- trigonal Al2Bi4S9 (#165): perturbation theory (r²SCAN) optical dielectric constant (AMSET input) 10.3
- orthorhombic V2B3 (#63), (170) face: DFT-r2SCAN γ_surf 3.0 J/m^2
- trigonal Al3CuCo (#156), wavelength: 633, thickness: 10: DFT-r2SCAN CIE 1976 colour parameter b* -6, CIELAB chroma 6, solar absorptivity of a planar surface 50 %, T_vis (daylight, 10 nm thick film) 35 %, bandwidth of hyperbolic dispersion 0.00 eV, reflectance contrast between polarisations at 633 nm 5 points
- monoclinic Tc2Y2C3 (#12), (20-1) face: DFT-r2SCAN WF 2.8 eV
- orthorhombic copper thiophosphate (Cu3PS4) (#31): an optimally tuned hybrid (PBE-based, with a spin-orbit correction) calculated E_g,dir − E_g,fund (OT hybrid functional) 0.08 eV
- MgZn2Se3 (Cc): AMSET without the carriers' screening of phonons (r²SCAN's bands fitted to HSE06's, with spin-orbit coupling) Fröhlich scattering fraction for electrons in the impurity-free crystal at 900 K 95 %, ratio of the maximum n-type power factor along the best axis to the worst-axis power factor at the same carrier concentration (AMSET, 900 K) 1.0, n-type PF_max at 900 K (AMSET, best axis) 4.6 μW/(cm K²), AMSET n-type conductivity at 900 K for n = 10¹⁹ cm⁻³ 84 S/cm, AMSET carrier mobility at an n-type doping level of 10¹⁹ cm⁻³ and T = 900 K 52 cm²/Vs
- As (Pm-3m): r²SCAN+rVV10 bulk modulus K 89 GPa; vs experiment: As (R-3m): bulk modulus 41.2 GPa (single crystal, single-crystal X-ray diffraction in helium at room temperature)
- tetragonal Ti2GeO6 (#136): r²SCAN+U+rVV10 G 127 GPa, Young's modulus E 324 GPa
- tetragonal In2AsP (#122): HSE06+D3 calculated E_g (direct) 1.09 eV, D_calc 5.36 g/cm3, energy above the convex hull of competing phases 4 meV/atom
- orthorhombic MoDyC2 (#62): DFT-PBEsol enthalpy of formation -0.3 eV/atom
- CdGa4Sb4Se (R3m): DFT-r2SCAN atomic volume 29 Å³ per atom
- Li4HgBi3 (P4/mmm): r²SCAN+rVV10 enthalpy of formation -0.4 eV/atom
- orthorhombic Ta3NaN5 (#63): DFT-r2SCAN frequency of the lowest-lying optic mode at the zone centre -114 cm^-1, highest Γ-point phonon frequency without LO–TO splitting 806 cm^-1
- GaAlSb2 (R3m), temperature: 300: DFT-HSE06 κ_L,c (300 K, BTE, HSE06) 41.52 W m-1 K-1
- monoclinic In2Ag2Te3S (#5), (001) face: r²SCAN+rVV10 γ_surf 0.4 J/m^2
- tetragonal In2Hg2Sr (#139): DFT-PBEsol square-wire resistivity ρ (w = 8 nm, T = 300 K) 30.0 uOhm cm
- GaPO4 (I-4): DFT-r2SCAN atomic volume 15 Å³ per atom; vs experiment: GaPO4 (P3121): volume 12.60 Å³/atom (173 K, diffraction)
- orthorhombic Sn3CoMn2 (#65): DFT-r2SCAN G 47 GPa, Young's modulus E 114 GPa
- cubic AlCoMn2 (#216): DFT-r2SCAN G 93 GPa, Young's modulus E 216 GPa
- monoclinic La6N5 (#12): r²SCAN+rVV10 enthalpy of formation -1.5 eV/atom
- orthorhombic GaMg2PN4 (#31), temperature: 300: DFT-HSE06 lattice thermal conductivity along the most conductive direction at 300 K from the Boltzmann transport equation with HSE06 51.74 W m-1 K-1, isotopically pure mean κ_L at 300 K (HSE06, BTE) 46.07 W m-1 K-1, four-phonon scattering fraction for heat-carrying phonons at 300 K (BTE, HSE06) 1.8 %, mean free path above which phonons carry half of the heat at 300 K (Boltzmann transport, HSE06) 225.3 nm, a-axis lattice thermal conductivity at 300 K (BTE, HSE06) 48.23 W m-1 K-1, HSE06 phonon thermal conductivity in the b direction at 300 K from Boltzmann transport theory 33.76 W m-1 K-1
- CdIn2Se4 (I-42m): r²SCAN+rVV10 D_calc 5.50 g/cm3, energy above the convex hull of competing phases -23 meV/atom, cohesive energy 3.20 eV/atom; vs experiment: CdIn2Se4 (tetragonal pseudocubic, P-42m): density 5.54 g/cm³
- monoclinic SbTeSe4 (#10): r²SCAN+rVV10 D_calc 5.79 g/cm3, energy above the convex hull of competing phases 39 meV/atom, cohesive energy 2.77 eV/atom, electronic density of states at the Fermi level N(E_F) 0.38 per eV per atom
- orthorhombic HfSe5 (#63), (010) face: DFT-r2SCAN γ_surf 0.0 J/m^2
- perovskite VHoO3: r²SCAN+U MFP above which phonons contribute half of κ_L at 300 K from the Boltzmann transport equation with r²SCAN+U 58.0 nm, r2SCAN+U BTE 4ph share of heat-carrying phonon scattering at T = 300 K 6.4 %
- trigonal NiAsO3 (#162), temperature: 300, grain: 50: r²SCAN+U r2SCAN+U BTE 4ph share of heat-carrying phonon scattering at T = 300 K 3.3 %, MFP above which phonons contribute half of κ_L at 300 K from the Boltzmann transport equation with r²SCAN+U 88.2 nm, fraction of bulk lattice thermal conductivity retained at a grain size of 50 nm (300 K, r2SCAN+U) 40.1 %
- monoclinic Zr8C2N3 (#12): linear response in r²SCAN electron-phonon coupling strength 0.47
- monoclinic Ru4U2Y3 (#12): DFT-r2SCAN net magnetic moment μ 0.0 μ_B/atom
- monoclinic TiSi2O6 (#15): DFT-r2SCAN net magnetic moment μ 0.0 μ_B/atom
- CaMg2H6 (P4/mmm), (100) surface: r²SCAN+rVV10 ionisation energy 4.6 eV
- orthorhombic Pd2ScBa (#59): r²SCAN+rVV10 G 17 GPa, Young's modulus E 46 GPa
- tetragonal La2SrSe4 (#122): r²SCAN+rVV10 D_calc 5.96 g/cm3, energy above the convex hull of competing phases -16 meV/atom, cohesive energy 5.40 eV/atom